Simulation summary

Crystal, Space group, System, Method, Remark, Result, observed
sinoite (disilicon dinitride oxide), -, -, PBEsol, -, ΔHf -1.8 eV atom⁻¹, "formation enthalpy -888 kJ/mol, or -1.84 eV/atom (powder, 298.15 K, Knudsen-cell mass spectrometry)"
α-quartz germanium(IV) oxide, P3_121, -, PBEsol, -, crystal density 4.245 g/cc; cell length a 4.980 Å; unit-cell parameter c 5.717 Å; closest interatomic contact involving germanium 1.769 Å, "density 4.28 g/cm³ (hexagonal quartz-like), a = 4.987, c = 5.652 Å (α-quartz type, 299 K)"
Mg1 O2 Zn1, P3m1, "(0001) in-plane biaxial strain of +2.4%, no out-of-plane cell relaxation", LDA, -, calculated bandgap 1.6 eV, "Mg1 O2 Zn1 (alloy, P63mc): band gap 4.5 eV (film)"
KNaNiF4, Fmm2, at 7.5 GPa, r²SCAN, -, electron effective mass 5.03 mₑ, -
Co2 Ir1 Si6, I4/mmm, -, SevenNet-0 (machine-learned potential), -, cell volume per atom 14 A^3/atom, -
Ir5 Sn7, I4mm, -, PBE, doubtful, density of electronic states g(E) within roughly 0.4 eV on either side of the Fermi level 0.370 states/eV per atom, -
S4 Sn1 Ta1, -, "2D sheet, uniaxial strain of +1.5% in the sheet plane, transverse to the shortest primitive vector, no Poisson relaxation", PBEsol, -, mean nearest-neighbour distance 2.484 Å; vertical distance between the top and bottom atoms 2.851 Å; shortest S–neighbor distance in the first coordination shell 2.455 Å; maximum first-shell bond length around sulfur 2.653 Å, -
Ge3 Si1, P-6m2, under uniaxial strain of +2% in the [0001] direction, LDA, -, strain energy 4.457 meV atom⁻¹; uniaxial stress σ (positive in tension) 3.243 GPa, -
C1 Cd2 Na4 S2, P4/mmm, -, r²SCAN, without LO-TO splitting, ω_max(Γ) 331 cm^-1, -
CGSe, P6_3/mmc, "(0001) in-plane biaxial strain of +3%, no out-of-plane cell relaxation", MACE-MPA-0 (machine-learned potential), -, "strain energy 12.06 meV atom⁻¹; average in-plane normal stress (+ tensile, − compressive) 2.551 GPa", -
titanium(IV) oxide, C2/c, -, PET-OMat-S (machine-learned potential), -, cell volume per atom 17 A^3/atom, TiO2 (P42/mnm): volume 10.41 Å³/atom (diffraction)
Mo1 S8 W3, Imm2, +1.5% (010) biaxial strain, PBE+D3(BJ), -, maximum first-shell bond length around sulfur 2.418 Å; out-of-plane strain ε⊥ for the (010) orientation -0.477 %, -
zinc-blende BP, F-43m, +3% biaxial strain in the (001) plane, PBEsol, -, calculated lowest direct bandgap 2.888 eV, "BP (F-43m): smallest direct gap 4.25 eV (film, photo- and electroreflectance)"
Ge1 O4 Si1, I4_1md, -, LDA, without LO-TO splitting, ω_max(Γ) 900 cm^-1, -
SrCaHf2O6, Fm-3m, -, HSE06@PBE, -, calculated lowest direct bandgap 5.585 eV, -
Cd2 S1 Se3 Sn2, R3m, -, PET-MAD-S 1.6 (machine-learned potential), without LO-TO splitting, ω_max(Γ) 214 cm^-1, -